Simulation summary

Task: estimate the r2SCAN+D3(BJ) result for a free-standing 2D crystal of In2TeSe (remark: doubtful).
Answer: ionisation energy 5.8 eV

Q: What does LDA give for ZrSnS2Se2 (P2/m) (at a (100) biaxial strain of +3%, indices referred to the ordered structure's axes)?
A: The density of states within about 0.4 eV of the Fermi energy is 0.281 states/eV per atom.

Q: What does revPBE give for the point defect Cd_{Bi} in rhombohedral BiFeO3 (R3c) (substituted fraction x = 1/6) (remark: doubtful: it includes the strain energy of another functional's geometry)?
A: The substitutional energy is 0.8 eV.

Task: estimate the HSE06@PBE result for Rb2Al2As2O7 (Imm2).
Answer: calculated E_g 4.8 eV

Q: What does PBEsol give for the La-Sc compound La3Sc (Pm-3m) (remark: doubtful)?
A: The mixing energy relative to La and Sc in the Fm-3m structure is 10.41 meV per atom.

Q: What does PET-OMat-S (machine-learned potential) give for Ni2PAsS2 (P21)?
A: The isotropic shear modulus μ (Hill approximation) is 60.21 GPa and the Hill-averaged Young's modulus is 151.8 GPa.

Task: estimate the LDA result for the point defect Pb_{Sc} in scandium aluminum nitride (ScAl5N6) (R3) (substituted fraction x = 1/4).
Answer: a-axis length 5.512 Å, lattice parameter c 14.98 Å, mean distance between the dopant and its 4 nearest neighbours 2.245 Å and volumetric strain based on volume per atom 1.671 %

Q: What does PBE give for Pb4SnSeS4 (Imm2)?
A: The V/N is 27 Å³ per atom.

Q: What does MACE-MPA-0 (machine-learned potential) give for a (001) slab of Co-Ni-Al compound CoNiAl2 (Cmcm) (6.1 Å slab)?
A: The surface energy γ is 1.7 J m-2.

Q: What does PBE give for NaTl-type LiZn (Fd-3m)?
A: The V/N is 15 Å³ per atom.
Experimentally, LiZn (Fd-3m) has a volume of 15.14 Å³/atom (diffraction).

Q: What does WC give for a (111) surface slab of Mn-Ni compound MnNi3 (thickness ~8 Å, Co replacing the outermost Ni atoms)?
A: The net magnetization is 1.6 μ_B/atom.

Q: What does vdW-DF-cx give for a sheet of GaTe?
A: The CBM depth below vacuum is 3.8 eV.

Q: What does PBE give for the (110) surface of NaAlAsI (Fmmm) (11.7 Å film)?
A: The average distance from each atom to its closest neighbor is 2.657 Å, the height difference between the highest and lowest nuclei in the film is 10.96 Å and the min. internuclear distance is 2.355 Å.

Task: estimate the PBEsol result for Al2InGaP4 (Pm).
Answer: bulk modulus B_0 80 GPa

Q: What does PBEsol give for a (110) slab of gallium phosphide (GaP) (3.8 Å slab)?
A: The CBM depth below vacuum is 3.8 eV.
When it is measured, the electron affinity is 3.74 eV ((110) face, photoemission ionisation energy less the band gap).

Task: estimate the PBEsol result for a (110) film of CsI (about 10 Å thick).
Answer: CBM depth below vacuum 1.6 eV

Task: estimate the r2SCAN result for the neutral point defect V_{Ni} in MgAgAs-type LuNiSb (24-atom host supercell).
Answer: average displacement of first-nearest-neighbor atoms away from the defect site -0.034 Å and maximum host-atom displacement Δr_max 0.128 Å

Task: estimate the HSE06@PBE result for the (010) surface of SnGeTe2 (Cm) (6.4 Å film).
Answer: ionisation energy 4.6 eV

Task: estimate the PBEsol0 result for PbFCl-type ZrOS(100) surface (3.6 Å slab).
Answer: calculated direct band gap 3.978 eV

Task: estimate the r2SCAN result for the neutral point defect V_{Cu} (16-fold site) in cubic LuCu5 (supercell size: 24 atoms, chemical potential limit: Cu-rich).
Answer: E_form 1.2 eV

Task: estimate the vdW-DF result for the point defect Cd_{Al} (site 2 of 3) in gallium aluminum selenide (Ga5Al3Se8) (P3m1) (substituted fraction x = 1/12) (remark: doubtful: it includes the strain energy of another functional's geometry).
Answer: substitutional energy 1.4 eV

Q: What does r2SCAN+D3(BJ) give for the point defect In_{Mo} in 2H-MoSe2 (x_In = 12.5%)?
A: The a-axis length is 3.374 Å, the lattice parameter c is 12.87 Å, the mean distance between the dopant and its 6 nearest neighbours is 2.667 Å and the volumetric strain based on volume per atom is 3.320 %.

Task: estimate the PBE result for the point defect Cl_{S} in Y4P2S3 (P-6m2) (substituted fraction x = 1/9) (remark: doubtful: it includes the strain energy of another functional's geometry).
Answer: substitutional energy 0.1 eV

Q: What does r2SCAN give for tetragonal ZrO2(100) surface (3.6 Å slab)?
A: The ionisation energy is 6.4 eV.